DFT results

| Compound | Space group | Case | Functional | Remark | V/N [Å3/atom] | experiment |
|---|---|---|---|---|---|---|
| base-centered orthorhombic (BCO) NiTi | - | -1% biaxial strain in the (001) plane | r²SCAN+rVV10 | - | 13.3 | unstrained NiTi (P21/m): volume = 13.64 Å³/atom (diffraction) |
| tetragonal TaP (tantalum phosphide) | I4_1md | +0.8% biaxial strain in the (001) plane | MACE-MPA-0 (machine-learned potential) | - | 15.6 | - |
| rhombohedral Al3 As5 B1 Ga1 | R3m | - | DFT-PBEsol | - | 21.0 | - |
| tetragonal ZnAl2Se4 (zinc aluminum selenide) | I-42m | +1% biaxial strain in the (110) plane | DFT-HSE06 | - | 24.6 | unstrained ZnAl2Se4 (I-4): volume = 23.58 Å³/atom (diffraction) |
| rhombohedral As1 Ge1 Li1 | R-3m | - | BEEF-vdW | - | 20.1 | - |
| tetragonal Al1 Ge1 Ni5 | P4/mmm | - | TM | - | 11.9 | - |
| trigonal C2 Mo1 Ta1 | P3m1 | - | DFT (LDA) | - | 12.2 | - |
| monoclinic Cu2 Ga2 S1 Se3 | C2 | - | AM05 | - | 21.3 | - |
| orthorhombic Al3 Cu1 Ru2 | Cmmm | at 2.5 GPa | PET-OMAD-S (machine-learned potential) | - | 12.8 | - |
| tetragonal Cu3 Mo2 Ni1 Ti6 | I4mm | - | EAM (force field) | - | 15.3 | - |
| Pt3SSe2Te3 | P3m1 | +1% uniaxial strain along [1-100] | r²SCAN+D3(BJ) | - | 22.3 | - |
| tetragonal Co1 Lu1 Si1 | P4/nmm | - | DFT-HSE06 | - | 16.4 | - |
| tetragonal Ir3 Mn1 | P4/mmm | +2.25% biaxial strain in the (110) plane | PET-OMat-S (machine-learned potential) | not the ground state | 14.4 | - |
| tetragonal C2 Si1 Ti1 | P-4m2 | at 3 GPa | DFT-PBEsol | - | 11.4 | - |
| orthorhombic Cr1 Sc5 | Cmmm | - | DFT-PBEsol | not the ground state | 21.5 | - |
| tetragonal Ba1 In2 Sb1 | P4mm | - | SCAN+rVV10 | - | 32.9 | - |
| rhombohedral Bi1 Na2 O6 Ta1 | R3 | -0.8% biaxial strain in the (10-10) plane | MACE-MPA-0 (machine-learned potential) | - | 12.9 | - |
| trigonal Hf2 O9 Pb3 Sn1 | P3m1 | - | DFT-r2SCAN | - | 14.2 | - |
| tetragonal Fe1 Pt1 Si2 | P4/mmm | - | DFT-PBEsol | - | 12.5 | - |
| Heusler Fe2MnGa | - | - | DFT-HSE06 | not the ground state; doubtful | 14.2 | - |
| orthorhombic Hf1 O1 V2 | Cmmm | - | DFT-r2SCAN | - | 13.2 | - |
| tetragonal Cu1 Ti1 Zr1 | P4/mmm | - | DFT-HSE06 | - | 17.4 | - |
| orthorhombic Ni1 Si3 Sr2 | Pmm2 | - | DFT-PBEsol | - | 21.6 | - |
| alpha-diplatinum silicide | - | - | DFT-r2SCAN | - | 15.4 | volume = 15.49 Å³/atom (diffraction) |
| cubic Sn1 Ta3 | Pm-3n | -1.2% biaxial strain in the (001) plane | vdW-DF3-opt1 | - | 18.1 | unstrained Sn1 Ta3 (Pm-3n): volume = 18.36 Å³/atom (diffraction) |
| Nb8Tl | Fmmm | - | DFT-HSE06 | - | 18.3 | - |
| orthorhombic Ga2 La1 Mg1 Pd1 | F222 | - | DFT-HSE06 | - | 20.9 | - |
| RuPd3Al4 | Im-3m | - | PET-OMAD-S (machine-learned potential) | - | 13.7 | - |
| cubic Hf1 Nb3 | Fm-3m | - | MACE-MPA-0 (machine-learned potential) | - | 19.2 | - |
| rhombohedral Ge4 S1 Se1 Te2 | R3m | -0.5% biaxial strain in the (0001) plane | HSE12s | - | 24.6 | - |
| beta-gallium(II) selenide | P6_3/mmc | - | r²SCAN+D3(BJ)-ATM | - | 24.7 | volume = 24.24 Å³/atom (diffraction) |
| MoIrGe | F-43m | - | PBEsol+SOC | - | 17.0 | - |